compound  space group  system  theory  result  observed
rhombohedral zinc indium oxide Zn3In2O6  R3m  +3% equibiaxial strain in (0001), other strain components zero  r²SCAN0  calculated minimum direct band gap 3.198 eV; strain energy per atom 27.02 meV/atom; average in-plane stress (σ_xx + σ_yy)/2 (tensile > 0) 10.72 GPa  unstrained Zn3In2O6 (lamellar, wurtzite-type ZnO slabs interspersed with InO3 lamella, R-3m): band gap = 2.6 eV
trigonal calcium bismuth oxide CaBi2O6  P-31m  biaxial ε_∥ = +0.5%, (0001) plane  DSH  calculated minimum direct band gap 4.164 eV  -
RbBaAs  P63/mmc  on the lattice of KBaAs  GW (G₀W₀@HSE06)  calculated minimum direct band gap 1.759 eV  -
Ga2O3  Pbcn  -  GW (G₀W₀@r²SCAN)  calculated minimum direct band gap 4.832 eV  Ga2O3 (β, C2/m): smallest direct gap = 4.9 eV (ARPES)
MgGeN2  R-3m  -  HSE06 hybrid DFT  calculated minimum direct band gap 4.253 eV  MgGeN2 (Pna21): band gap = 4.28 eV (film, optical transmittance)
Rb2SeBr4  I4/mmm  -1% biaxial strain in the (110) plane  HSE06 hybrid DFT  calculated minimum direct band gap 2.959 eV  -
NbRhSn half-Heusler  -  -  WC  calculated minimum direct band gap 0.906 eV  -
trigonal barium zinc hydride Ba2ZnH6  P-3m1  -  DSH  calculated minimum direct band gap 3.442 eV  -
trigonal TiSn2S3Se3  P3m1  same cell size and shape as ZrSn2S3Se3  TM  calculated minimum direct band gap 0.527 eV  -
tetragonal Fr5HCl4  I4/m  -  LAK  calculated minimum direct band gap 3.284 eV  -
vacancy-ordered double perovskite Cs2GeCl6  -  -  HSE06 hybrid DFT  calculated minimum direct band gap 3.788 eV  -
M'-LuTaO4  P2/c  +2.4% equibiaxial strain in (100), other strain components zero  HSE06 hybrid DFT  calculated minimum direct band gap 6.059 eV  -
cubic diamond (C)  -  [110] axis strained by -1.5%, remaining dimensions unchanged  DD-RSH-CAM  calculated minimum direct band gap 7.406 eV  C (Fd-3m): smallest direct gap = 7.06 eV (extrapolated to 0 K, by spectroscopic ellipsometry, on type IIa diamond, or 7.14 eV by another analysis of the spectra)
BaSrTe2  P4/mmm  at 1 GPa  DFT-LDA  calculated minimum direct band gap 1.467 eV  -
cubic intermetallic TaPtGa  F-43m  uniaxially strained by +2% along [110]  HSE06 hybrid DFT  calculated minimum direct band gap 1.530 eV  -
monoclinic Cd3In2GaP3Se3  Cm  +1.6% equibiaxial strain in (010), other strain components zero  mTASK  calculated minimum direct band gap 1.671 eV  -